β-Zn<sub>2</sub>V<sub>2</sub>O<sub>7</sub> in C2/m, monoclinic, +2% biaxial strain in the (010) plane; PBE+U; m<sub>e</sub>*: 1.33 m₀
cubic CsPbF3 in Pm-3m, +1.5% biaxial strain in the (001) plane; DFT (LDA); calculated min. direct gap: 2.612 eV
orthorhombic Ba<sub>2</sub>CaNb<sub>3</sub>O<sub>9</sub> in Cmmm, orthorhombic; r2SCAN+SOC; average DOS within approximately ±0.4 eV of the Fermi level: 0.239 states/eV per atom
orthorhombic Lu<sub>2</sub>CoRu<sub>5</sub>B<sub>4</sub> in Cmmm, orthorhombic; rSCAN; average DOS within approximately ±0.4 eV of the Fermi level: 0.606 states/eV per atom
monoclinic IrPt<sub>2</sub>Te<sub>6</sub> in C2/m, monoclinic; DFT-PBE; E<sub>form</sub>: -0.4 eV atom⁻¹
hexagonal CdSe in P6<sub>3</sub>/mmc, hexagonal; PET-OMat-S (machine-learned potential); bulk modulus B: 60 GPa; vs lab value: CdSe (wurtzite, P63mc): bulk modulus 53.7 GPa
orthorhombic Si<sub>7</sub>Ge<sub>3</sub>Sn<sub>4</sub> in Imm2, orthorhombic, +1.5% uniaxial strain along [010]; GFN1-xTB (tight binding); atomic volume: 25 Å3/atom
GaSe, sheet; revTPSS; calculated min. direct gap: 2.441 eV
Ge7Sn in P3m1, +1% biaxial strain in the (0001) plane; DFT (LDA); strain energy: 2.077 meV/atom; average in-plane stress (σ<sub>xx</sub> + σ<sub>yy</sub>)/2 (tensile > 0): 1.409 GPa
HgNCl in P21/c, at 4 GPa; DFT-r2SCAN; atomic volume: 22 Å3/atom
orthorhombic ordered Sn<sub>0.5</sub>Si<sub>0.5</sub>O<sub>2</sub> in Cmmm, orthorhombic, +2% biaxial strain in the (001) plane; DFT-PBEsol; atomic volume: 10 Å3/atom
NbV3O8 in C2/m; SCAN (remark: doubtful: it includes the strain energy of another functional's geometry); E<sub>form</sub>: -2.7 eV atom⁻¹
orthorhombic Mg<sub>5</sub>ZnO<sub>6</sub> in Cmmm, orthorhombic, at 2.5 GPa; DFT-r2SCAN; direction-averaged hole mass m<sub>h</sub> (harmonic mean): 0.834 m₀
L10-ordered MnGa, at 3 GPa; DFT-r2SCAN; magnetization M: 1.4 μ_B/atom
ordered In<sub>0.5</sub>Ga<sub>0.5</sub>Te, free-standing 2D crystal; HSE06@PBE (remark: doubtful); EA: 3.8 eV
WSSe, free-standing 2D crystal; HSE06@PBE (remark: doubtful); EA: 3.6 eV
orthorhombic CoAuIn<sub>2</sub> in Cmmm, orthorhombic, +3% biaxial strain in the (100) plane; r2SCAN+rVV10; maximum local spin moment: 1.798 μB
tetragonal Ni<sub>9</sub>GaAl<sub>2</sub> in P4/mmm, tetragonal; DFT-PBE; magnetization M: 0.2 μ_B/atom
orthorhombic GaAlNP in Pmm2, orthorhombic; DFT-r2SCAN; atomic volume: 15 Å3/atom
tetragonal Fe<sub>3</sub>Pt<sub>2</sub>Ni in P4/mmm, tetragonal; WC (remark: not the ground state); magnetization M: 1.7 μ_B/atom
FeSi-type CoSi; DFT-PBE (remark: doubtful); elastic constant C<sub>12</sub>: 145.5 GPa; ν<sub>H</sub>: 0.274; aggregate compressional wave velocity V<sub>P</sub>: 7.516 km/s; vs lab value: C12 133.2 GPa (single crystal, 6.5 K, sound velocities)
trigonal Pd<sub>3</sub>AuSn<sub>2</sub> in P-3m1, trigonal, +2% uniaxial strain along [1-100], other dimensions held; DFT-PBEsol; average nearest-neighbour interatomic distance: 2.735 Å; d<sub>min</sub>(Sn–first shell): 2.677 Å; maximum first-shell Sn–neighbour separation r<sub>max</sub>: 3.160 Å
orthorhombic HfZr<sub>2</sub>TiN<sub>4</sub> in Pmm2, orthorhombic, +3% biaxial strain in the (001) plane; DFT-PBEsol; atomic volume: 12 Å3/atom
tetragonal Sr<sub>2</sub>CaZr<sub>3</sub>O<sub>9</sub> in P4/mmm, tetragonal, at 4.5 GPa; DFT-r2SCAN; atomic volume: 14 Å3/atom